{"formula": "tetragonal tantalum iron boride (Ta2FeB2)", "sg": "No. 127", "xc": "DFT-r2SCAN", "formation energy per atom [eV atom⁻¹]": -0.7}
{"formula": "AgSbTe", "sg": "C2/m", "xc": "r2SCAN+rVV10", "formation energy per atom [eV atom⁻¹]": 0.0}
{"formula": "orthorhombic lanthanum cobalt silicide (La3CoSi2)", "sg": "No. 62", "xc": "DFT-r2SCAN", "formation energy per atom [eV atom⁻¹]": -0.6}
{"formula": "tetragonal YAu2 intermetallic", "sg": "No. 139", "xc": "DFT-r2SCAN", "formation energy per atom [eV atom⁻¹]": -0.9, "experiment": "formation enthalpy = -253.8 kJ/mol (high-temperature direct synthesis calorimetry)"}
{"formula": "TmMn6InSn5", "sg": "P-6m2", "xc": "DFT-r2SCAN", "formation energy per atom [eV atom⁻¹]": -0.2}
{"formula": "triclinic silver bismuth fluoride (AgBi2F12)", "sg": "No. 2", "xc": "r2SCAN+rVV10", "formation energy per atom [eV atom⁻¹]": -1.9}
{"formula": "tetragonal Y2PtSn intermetallic", "sg": "No. 123", "xc": "r2SCAN+rVV10", "formation energy per atom [eV atom⁻¹]": -1.0}
{"formula": "monoclinic lithium tin vanadium oxide (Li2SnV3O8)", "sg": "No. 9", "xc": "r2SCAN+U+rVV10", "formation energy per atom [eV atom⁻¹]": -2.4}
{"formula": "tetragonal LiInO2", "xc": "DFT-r2SCAN", "formation energy per atom [eV atom⁻¹]": -1.9}
{"formula": "Chevrel-phase SrMo6Se8", "xc": "DFT-r2SCAN", "formation energy per atom [eV atom⁻¹]": -0.9}
{"formula": "FeAlSi2", "sg": "Cmce", "xc": "DFT-r2SCAN", "formation energy per atom [eV atom⁻¹]": -0.1}
{"formula": "quadruple perovskite CaCu3Ru4O12", "xc": "DFT-r2SCAN", "formation energy per atom [eV atom⁻¹]": -1.3}
{"formula": "monoclinic calcium cobalt ruthenium boride (Ca2CoRu3B4)", "sg": "No. 5", "xc": "DFT-r2SCAN", "formation energy per atom [eV atom⁻¹]": -0.4}
{"formula": "monoclinic Sb4Se3SI4", "sg": "No. 6", "xc": "r2SCAN+rVV10", "formation energy per atom [eV atom⁻¹]": -0.4}
{"formula": "hexagonal zirconium manganese germanide (ZrMn6Ge6)", "sg": "No. 191", "xc": "DFT-r2SCAN", "formation energy per atom [eV atom⁻¹]": -0.3}
{"formula": "cubic vanadium zinc nitride (V3Zn2N)", "sg": "No. 213", "xc": "DFT-r2SCAN", "formation energy per atom [eV atom⁻¹]": -0.6}
{"formula": "trigonal magnesium zinc phosphide (MgZn2P2)", "sg": "No. 164", "xc": "DFT-r2SCAN", "formation energy per atom [eV atom⁻¹]": -0.5}
{"formula": "HfMoP", "sg": "P-62m", "xc": "DFT-r2SCAN", "formation energy per atom [eV atom⁻¹]": -1.0}
{"formula": "rhombohedral LiPF6", "sg": "No. 148", "xc": "r2SCAN+rVV10", "formation energy per atom [eV atom⁻¹]": -3.0, "experiment": "formation enthalpy = -2296 kJ/mol (298.15 K)"}
{"formula": "tetragonal TcNi intermetallic", "sg": "No. 141", "xc": "DFT-r2SCAN", "formation energy per atom [eV atom⁻¹]": 0.0}
{"formula": "RbCu2I3", "sg": "Cmcm", "xc": "r2SCAN+rVV10", "formation energy per atom [eV atom⁻¹]": -0.7}
{"formula": "monoclinic lanthanum bismuth oxide (La3BiO6)", "sg": "No. 11", "xc": "DFT-r2SCAN", "formation energy per atom [eV atom⁻¹]": -3.1}
{"formula": "cubic calcium platinum germanide (CaPtGe)", "sg": "No. 198", "xc": "DFT-r2SCAN", "formation energy per atom [eV atom⁻¹]": -0.9}
{"formula": "tetragonal strontium copper oxide (Sr2CuO4)", "sg": "No. 139", "xc": "DFT-r2SCAN", "formation energy per atom [eV atom⁻¹]": -2.0}